First-principles data

We ran DFT-r2SCAN on spinel trinickel tetrasulfide (uniaxial strain ∥ [111]: +3%) and found that its volume is 15.0 Å³/atom. In the lab, unstrained Ni3S4 (Fd-3m) shows a volume of 16.05 Å³/atom (diffraction).
When trigonal PbHgS2 [P3m1] is calculated with WC, the volume is 29.5 Å³/atom.
When Ge3Si3N8 [R3] (+0.5% uniaxial strain along [0001]) is calculated with DFT-PBE, the volume is 10.7 Å³/atom.
When trigonal VPt2Se4Te2 [P-3m1] (under biaxial strain of +1% in the (0001) plane) is calculated with PBE+D3(BJ), the volume is 21.8 Å³/atom.
When monoclinic Ir2CoNi5Si8 [Pm] (uniaxial strain ∥ [010]: +1%) is calculated with DFT-PBE, the volume is 12.9 Å³/atom.
When monoclinic ordered CdSe0.5Te0.5 [Cm] (under biaxial strain of +2% in the (001) plane) is calculated with bond-order (force field), the volume is 31.4 Å³/atom.
We ran WC on rhombohedral barium metatitanate (under biaxial strain of +3% in the (0001) plane) and found that its volume is 13.5 Å³/atom. As measured, unstrained BaTiO3 (R3m) has a volume of 12.84 Å³/atom (diffraction).
When orthorhombic Ta2WMo2 [Fmmm] (under biaxial strain of +1.5% in the (001) plane) is calculated with PET-OMat-S (machine-learned potential), the volume is 17.0 Å³/atom.
When tetragonal Ge2SiN4 [I-42d] (under biaxial strain of -2.25% in the (100) plane) is calculated with DFT (LDA), the volume is 10.2 Å³/atom.
We ran r2SCAN+rVV10 on rhombohedral diantimony tritelluride [R-3m] and found that its volume is 33.0 Å³/atom. In the lab, it shows a volume of 31.97 Å³/atom (302 K, diffraction).
When rhombohedral InGa2AlSe6 [R3] (under biaxial strain of +0.8% in the (0001) plane) is calculated with PET-MAD-S 1.6 (machine-learned potential), the volume is 22.5 Å³/atom.
When tetragonal HfSnO4 [P-4m2] is calculated with MACE-MPA-0 (machine-learned potential), the volume is 11.5 Å³/atom.
We ran DFT-PBEsol on double perovskite Cs2CuBiCl6 and found that its volume is 27.8 Å³/atom.
When SrAl2SnO6 [R3] is calculated with DFT-PBE, the volume is 11.1 Å³/atom.
When Ta3WMo4N4 [P4mm] (-0.75% biaxial strain in the (001) plane) is calculated with PET-MAD-S 1.6 (machine-learned potential), the volume is 12.1 Å³/atom.
We ran DFT-PBE on Fe3Ni2 [P4/mmm] and found that its volume is 11.4 Å³/atom.
We ran GFN1-xTB (tight binding) on monoclinic ordered Ga1.5Al0.5O3 [Cm] (uniaxial strain ∥ [010]: -2%) and found that its volume is 11.0 Å³/atom.
We ran Stillinger-Weber (force field) on Cd6S5Se [P3m1] (+1.6% biaxial strain in the (10-10) plane) and found that its volume is 25.9 Å³/atom.
We ran PET-MAD-S 1.6 (machine-learned potential) on orthorhombic ScGe2NbO6 [Amm2] (under biaxial strain of -3% in the (001) plane) and found that its volume is 13.3 Å³/atom.
We ran DFT (LDA) on tetragonal yttrium orthotantalate [P-4m2] (pressure: 5 GPa) and found that its volume is 10.7 Å³/atom. In experiments on YTaO4 (P2/c) at ambient pressure, the volume is 12.22 Å³/atom (diffraction).
When Si5C7 [Cm] (-1% biaxial strain in the (010) plane) is calculated with DFT-r2SCAN, the volume is 10.3 Å³/atom.
We ran PET-OMat-S (machine-learned potential) on rhombohedral NaAg4Sb2 [R-3m] and found that its volume is 23.5 Å³/atom.
When cubic BaCaHfZrO6 [F-43m] is calculated with MACE-MPA-0 (machine-learned potential), the volume is 14.6 Å³/atom.
We ran DFT-PBE on trigonal InGaAlN3 [P3m1] (under biaxial strain of -1.5% in the (0001) plane) and found that its volume is 12.6 Å³/atom.